Simulation summary

r2SCAN+rVV10 predicts that orthorhombic WRh₃As₅ [Pnma, no. 62] has an enthalpy of formation of -0.36 eV atom⁻¹.
DFT (r2SCAN) gives Sc2Mn5 [Cm] a volume of 16.8 Å^3/atom.
G0W0 from r2SCAN gives triclinic Rb₅GeO₃(NH)(NH₂) [P1̄, no. 2] a computed direct–fundamental quasiparticle gap difference (G₀W₀, electron–hole interaction neglected) of 0.00 eV.
DFT (r2SCAN) gives monoclinic Ti₃VFe₄Sb₄ [Pm, no. 6] a magnetic moment of 0.04 Bohr magnetons per atom.
DFT (r2SCAN) predicts that orthorhombic Nb₈Si [Cmcm, no. 63] has a volume of 17.7 Å^3/atom.
r2SCAN+U gives orthorhombic Li₂MnGeO₄ [Pmn2₁, no. 31] a B_0 of 88 GPa.
diffusion Monte Carlo on cohesion (with LDA's fixed nodes) gives trigonal Be₄Al₄C₅ [P3̄m1, no. 164] a DMC atomization energy per atom of 5.26 eV atom⁻¹.
G0W0 from r2SCAN gives rhombohedral BeB₂O₄ [R3̄, no. 148] a computed direct–fundamental quasiparticle gap difference (G₀W₀, electron–hole interaction neglected) of 0.00 eV.
DFT (r2SCAN) predicts that hexagonal Mn₆Pd₇Al₅ [P6̄2m, no. 189] has a largest atomic magnetic moment of 3.96 μ_B, a saturation magnetization of 0.00 T, an absolute spin polarisation at the Fermi level of 0.00 % and an energy of the lowest non-ferromagnetic order relative to the ferromagnetic state of -17.5 meV per magnetic atom.
DFT (r2SCAN) predicts that tetragonal CaMn₃Ge [P4/nmm, no. 129] has a largest atomic magnetic moment of 3.92 μ_B, a saturation magnetization of 0.00 T and an absolute spin polarisation at the Fermi level of 95 %.
r2SCAN+rVV10 gives monoclinic Zn₂In₂Se₅ [C2, no. 5] a volume of 25.9 Å^3/atom.
DFT (r2SCAN) predicts that tetragonal K₄LiSn₂N₃ [P4₁2₁2, no. 92] has a volume of 29.3 Å^3/atom.
DFT (r2SCAN) gives Co7Pt [Fmm2] a magnetic moment of 1.65 Bohr magnetons per atom.
r2SCAN+rVV10 gives monoclinic HfRuTaO₇ [P2₁/c, no. 14] an enthalpy of formation of -2.61 eV atom⁻¹.
r2SCAN+rVV10 predicts that monoclinic Pd₂AuGaO₅ [P2₁/m, no. 11] has a magnetic moment of 0.00 Bohr magnetons per atom.
DFT (r2SCAN) gives tetragonal Ta₂V₄InSn(113) [P4/mmm, no. 123] a WF of 4.33 eV.
DFT (r2SCAN) gives trigonal VMo₂Cr [P3̄m1, no. 164] a volume of 14.2 Å^3/atom.
DFT (r2SCAN) gives rhombohedral BaLaSn₂N₃ [R3̄m, no. 166] a ρ_calc of 6.34 g/cc, an E_hull (compound itself excluded from the hull) of 293 meV/atom, a cohesion energy of 4.29 eV atom⁻¹ and a total DOS at the Fermi energy of 0.16 per eV per atom.
r2SCAN+rVV10 gives PdIn2Se4 [P21/c] a volume of 27.4 Å^3/atom.
DFT (r2SCAN) predicts that FeAgAl2 [P4/mmm] has an enthalpy of formation of -0.19 eV atom⁻¹.
DFT (r2SCAN) gives tetragonal In₂WN₄ [P4₁22, no. 91] (without spin polarization) a ρ_calc of 8.51 g/cc and a cohesion energy of 4.65 eV atom⁻¹.
DFT (PBEsol) gives tetragonal RuNbO₄ [I4₁md, no. 109] a B_0 of 252 GPa.
DFT (r2SCAN) predicts that TiW4Mn5 [Cmmm] has a volume of 15.5 Å^3/atom.
DFT (r2SCAN) gives cubic GeSe(100) [P2₁3, no. 198] an ionization energy of 5.17 eV. In experiments on GeSe (orthorhombic layered, Pnma), the ionisation energy is 5.12 eV ((100) face, UPS).
r2SCAN+U gives triclinic ZnNiZrO₅ [P1̄, no. 2] a computed bandgap of 1.31 eV.
PBEsol+DMFT at 600 K with a fixed double counting predicts that tetragonal Fe₉Sn [P4/mmm, no. 123] (double counting: fixed, bands: pbesol, kelvin: 600) has a relative DMFT spectral weight of the magnetic ions at the poorer gap edge (taken as 0 for no gap or a gap set by a wide band) of 0.00 % and a DMFT lasting moment m averaged over the Fe sites of 1.86 μ_B.
DFT (r2SCAN) gives triclinic FrWCl₇ [P1̄, no. 2] an enthalpy of formation of -1.29 eV atom⁻¹.
DFT (PBEsol) gives La3Mn2N6 [I4/mmm] a modulus of elasticity in shear of 78 GPa and a Young's modulus E of 202 GPa.
r2SCAN+rVV10 predicts that triclinic NbRuS₄ [P1̄, no. 2] has a ρ_calc of 5.20 g/cc, an E_hull (compound itself excluded from the hull) of 71 meV/atom, a cohesion energy of 5.21 eV atom⁻¹ and a total DOS at the Fermi energy of 0.13 per eV per atom.
the RPA on formation and cohesion (on r2SCAN's orbitals) predicts that cubic CO₂ [Pa3̄, no. 205] has a RPA formation energy of -1.38 eV atom⁻¹ and a RPA cohesive energy of 5.39 eV atom⁻¹.
r2SCAN+rVV10 gives Mn3C6N8S3 [P-6] a volume of 14.5 Å^3/atom.
hybrid DFT (HSE06) predicts that triclinic Mn₇Fe₁₆O₃₂ [P1̄, no. 2] (remark: the magnetic order is undecided) has a magnetic moment of 0.45 Bohr magnetons per atom.